First-principles data

DFT (PBEsol) run on Li4NCl [R-3m, No. 166], -3% biaxial strain in the (0001) plane finished: cell parameter a = 3.504 angstrom, c-axis length = 19.88 angstrom, density = 1.821 g cm⁻³, average nearest-neighbor distance = 2.047 angstrom, distance from chlorine to the closest atom in its first coordination shell = 2.459 angstrom, largest Cl–ligand distance in the first coordination shell = 2.459 angstrom [experimental value: unstrained Li4NCl (R-3m): a = 3.662, c = 19.772 Å (powder)]
DFT (PBE) run on TiWO5 [Pmn21], +0.75% biaxial strain in the (100) plane finished: electron band mass = 0.78 m₀
HSE06@PBE run on SnSe, sheet finished: calculated smallest direct gap = 1.118 eV
DFT (PBE) run on tetragonal BaFe2As2 [I4/mmm] (remark: doubtful) finished: electronic density of states near the Fermi level (within about 0.2 eV) = 0.680 states/eV per atom
DFT (PBEsol) run on Au3AsS3 [R3c, No. 161] finished: hole conductivity effective mass (directional harmonic mean) = 0.752 m₀
DFT (r2SCAN) run on YLaAl2O6 [R3, No. 146], on the lattice of YLuAl2O6 finished: average nearest-neighbor distance = 1.973 angstrom, average of the 6 shortest interatomic distances from the La site = 2.501 angstrom
HSE03 run on WMoS4, 2D form, +3% uniaxial strain in its plane, at right angles to a shortest lattice vector finished: conduction band minimum below the vacuum level = 4.11 eV
DFT (PBEsol) run on WS3 [P4/ncc, No. 130] finished: density = 4.830 g cm⁻³, average nearest-neighbor distance = 2.196 angstrom, cell parameter a = 5.794 angstrom, c-axis length = 11.47 angstrom, average S-site bond length (first coordination sphere) = 2.264 angstrom
rigid-ion Morse (force field) run on rock-salt SrO [Fm-3m, No. 225] finished: GH = 41.56 GPa, E_VRH = 105.5 GPa, C11 = 171.5 GPa, C12 = 28.42 GPa, C44 = 28.41 GPa, Poisson's ratio (Voigt–Reuss–Hill average) = 0.269 [experimental value: shear modulus 58.7 GPa, Young's modulus 143 GPa (cubic, 293 K, polycrystal average from single-crystal data), C11 160.1 GPa (rock salt, single crystal), C12 42 GPa (single crystal, 200 K), C44 59.5 GPa (single crystal, 200 K), Poisson's ratio 0.21 (cubic, 293 K, polycrystal average from single-crystal data)]
DFT (PBEsol) run on GeSnO3 [Amm2, No. 38] finished: atomic volume = 13.3 Å³/atom
MACE-MPA-0 (machine-learned potential) run on Nb4CN3 [Cmmm], +1.5% shear strain between [001] and [100] finished: strain energy = 0.179 meV atom⁻¹, tangential stress = 0.807 GPa
DFT-LDA run on IrRh2Co9 [P-62m], +2.25% biaxial strain in the (0001) plane, other dimensions held finished: spin polarisation in the vicinity of the Fermi level = -25.46 %, largest single-site spin moment (m_max) = 1.729 μB
DFT (PBE) run on Zn2NBr [Pnma, No. 62], -2.4% biaxial strain in the (100) plane (remark: doubtful) finished: hole conductivity effective mass (directional harmonic mean) = 0.762 m₀
HSE06@PBE run on NaTaSO2 [P4/mmm, No. 123], +1% biaxial strain in the (110) plane finished: calculated smallest direct gap = 2.553 eV
DFT (PBEsol) run on ZrSiO4 [C2/m, No. 12] finished: average of the 6 shortest interatomic distances from the Si site = 1.921 angstrom
DFT (r2SCAN) run on AgAl5 [Pmmn, No. 59], at 1.5 GPa finished: atomic volume = 16.0 Å³/atom
DFT (r2SCAN) run on InBiO2 [P4mm, No. 99] finished: atomic volume = 18.4 Å³/atom
SevenNet-l3i5 (machine-learned potential) run on RbLaHf2S6 [P4/mmm, No. 123] finished: bulk modulus = 79 GPa
MACE-MPA-0 (machine-learned potential) run on Na2CeYSe4 [C2/m, No. 12] finished: atomic volume = 27.3 Å³/atom
DFT-LDA run on HfTa2NbC4 [Pmm2, No. 25] finished: electronic density of states near the Fermi level (within about 0.2 eV) = 0.325 states/eV per atom
DFT (PBE) run on CaPbZr2O6 [P4/mmm, No. 123] finished: density = 6.064 g cm⁻³, average nearest-neighbor distance = 2.240 angstrom, cell parameter a = 4.158 angstrom, c-axis length = 8.326 angstrom, average of the 6 shortest interatomic distances from the Zr site = 2.080 angstrom
DFT-LDA run on Li8PbO6 [R-3, No. 148] finished: electron band mass = 0.70 m₀
DFT (r2SCAN) run on SnSi5C6 [C2, No. 5] finished: hole conductivity effective mass (directional harmonic mean) = 0.516 m₀
DFT (PBEsol) run on HfZr2Al2N5 [R-3m, No. 166], on the lattice of HfZr2V2N5 finished: average nearest-neighbor distance = 2.133 angstrom, average of the 6 shortest interatomic distances from the Al site = 2.098 angstrom
DFT (PBE) run on NbWCr2N2 [P4/nmm, No. 129], -0.75% biaxial strain in the (100) plane finished: calculated E_gap = 0.00 eV
DFT (PBEsol) run on TaSi2CGe2 [P3m1, No. 156] finished: atomic volume = 17.9 Å³/atom
DFT (PBEsol) run on BaTeSe [Fmmm, No. 69] finished: softest optical mode frequency at q = 0 (negative if unstable) = -40.95 cm⁻¹
DFT (PBEsol) run on MnFePtNi9 [Amm2, No. 38], -1.2% biaxial strain in the (001) plane finished: electronic density of states near the Fermi level (within about 0.4 eV) = 1.165 states/eV per atom, spin polarisation in the vicinity of the Fermi level = -31.06 %, largest single-site spin moment (m_max) = 3.133 μB, strain energy = 3.924 meV atom⁻¹, average in-plane stress (tensile positive) = -4.760 GPa
DFT (PBEsol) run on Co5Cu3 [Fmm2, No. 42], -0.5% biaxial strain in the (010) plane finished: largest Cu–ligand distance in the first coordination shell = 2.515 angstrom, perpendicular strain ε⊥ along the (010) normal = 0.322 %
HSEsol run on HfWO5 [Amm2, No. 38] (remark: doubtful: the step to a band edge, which was taken from another method's bands, may not hold here) finished: calculated smallest direct gap = 1.156 eV
MACE-MPA-0 (machine-learned potential) run on zinc-blende GaAs [F-43m, No. 216], -1.5% biaxial strain in the (001) plane finished: softest optical mode frequency at q = 0 (negative if unstable) = 250.6 cm⁻¹
MACE-MPA-0 (machine-learned potential) run on RhPtPb4 [Cmme], +2% uniaxial strain along [100] finished: atomic volume = 23.8 Å³/atom